Simulation summary

We ran HSEsol on BeHgGeSiAs4 (I-4) and found that its calculated minimum direct band gap is 1.33 eV, its bandgap calculated with spin–orbit coupling (SOC) is 0.97 eV, its density ρ is 5.95 g/cm³ and its signed distance to the hull of all other phases (positive above) is 35 meV atom⁻¹.
We ran HSE on Th3SnO8 (Pca21, no. 29) and found that its calculated minimum direct band gap is 4.29 eV, its density ρ is 9.36 g/cm³ and its signed distance to the hull of all other phases (positive above) is 27 meV atom⁻¹.
We ran HSE on CdInGeAsSeCl2 (P-3m1, no. 164) and found that its calculated minimum direct band gap is 1.40 eV.
We ran HSE06+D3 on Al2CS (P-3m1, no. 164) and found that its calculated minimum direct band gap is 4.05 eV, its density ρ is 2.74 g/cm³ and its signed distance to the hull of all other phases (positive above) is -28 meV atom⁻¹.
We ran HSE on CdSiSb2 (I-42d) and found that its calculated minimum direct band gap is 0.94 eV.
When ScInSe2 (R-3m, no. 166) is calculated with HSE, the calculated minimum direct band gap is 1.52 eV.
Experimentally, InS (Pnnm) has a smallest direct gap of 2.58 eV (orthorhombic, single crystal, 10 K, optical absorption). When InS (Pnnm) is calculated with r²SCAN, the calculated minimum direct band gap is 2.12 eV.
When RbCuMg3Te4 (Pm, no. 6) is calculated with HSEsol, the calculated minimum direct band gap is 2.47 eV, the bandgap calculated with spin–orbit coupling (SOC) is 2.32 eV, the density ρ is 3.83 g/cm³ and the signed distance to the hull of all other phases (positive above) is 33 meV atom⁻¹.
When Ba3SrO4 (R3m) is calculated with HSE, the calculated minimum direct band gap is 3.54 eV and the density ρ is 5.76 g/cm³.
We ran HSE on K3Na2LiAsP17 (P1) and found that its calculated minimum direct band gap is 2.39 eV, its density ρ is 2.03 g/cm³ and its signed distance to the hull of all other phases (positive above) is 21 meV atom⁻¹.
We ran HSE on Ba3Dy2Ag2O5Te2 (I4/mmm, no. 139) (remark: 4f levels left out) and found that its calculated minimum direct band gap is 2.65 eV.
As measured, Te4O9 (R-3) has a density of 5.9 g/cm³ (single crystal). When Te4O9 (P-3, no. 147) is calculated with HSE06+D3, the calculated minimum direct band gap is 4.25 eV, the bandgap calculated with spin–orbit coupling (SOC) is 3.75 eV, the density ρ is 5.70 g/cm³ and the signed distance to the hull of all other phases (positive above) is 39 meV atom⁻¹.
When NaTaWO6 (P3, no. 143) is calculated with r2SCANh, the calculated minimum direct band gap is 5.19 eV, the bandgap calculated with spin–orbit coupling (SOC) is 5.08 eV, the density ρ is 6.77 g/cm³ and the signed distance to the hull of all other phases (positive above) is 61 meV atom⁻¹.
When BONH2 (P-1) is calculated with HSE06+D3, the calculated minimum direct band gap is 6.33 eV, the density ρ is 1.71 g/cm³ and the signed distance to the hull of all other phases (positive above) is 67 meV atom⁻¹.
When Mo8BS16Br3 (R32, no. 155) is calculated with HSE, the calculated minimum direct band gap is 2.12 eV.
When Na6Pd3TeS5 (Cm, no. 8) is calculated with HSE, the calculated minimum direct band gap is 1.84 eV.
When ZnAlSiAsTe3 (Cm) is calculated with HSE, the calculated minimum direct band gap is 0.51 eV, the density ρ is 4.91 g/cm³ and the signed distance to the hull of all other phases (positive above) is 80 meV atom⁻¹.
When YTiSbO6 (Pna21) is calculated with HSE, the calculated minimum direct band gap is 4.51 eV.
When GeOsS (Pmn21) is calculated with r2SCAN+rVV10, the calculated minimum direct band gap is 1.17 eV.
When Sb2O(SO4)2 (P41212, no. 92) is calculated with HSE, the calculated minimum direct band gap is 5.83 eV and the bandgap calculated with spin–orbit coupling (SOC) is 5.52 eV.
When BaPtO3 (P63cm) is calculated with HSE, the calculated minimum direct band gap is 3.85 eV, the density ρ is 8.15 g/cm³ and the signed distance to the hull of all other phases (positive above) is -66 meV atom⁻¹.
We ran HSE on HgI2Cl (P1, no. 1) and found that its calculated minimum direct band gap is 2.72 eV and its bandgap calculated with spin–orbit coupling (SOC) is 2.39 eV.
When CsYSnS4 (P-1) is calculated with HSEsol, the calculated minimum direct band gap is 2.69 eV, the bandgap calculated with spin–orbit coupling (SOC) is 2.50 eV, the density ρ is 3.70 g/cm³ and the signed distance to the hull of all other phases (positive above) is 3 meV atom⁻¹.
We ran HSEsol on La3Cu3Bi4 (I-43d, no. 220) and found that its calculated minimum direct band gap is 0.59 eV, its density ρ is 9.71 g/cm³ and its signed distance to the hull of all other phases (positive above) is -37 meV atom⁻¹.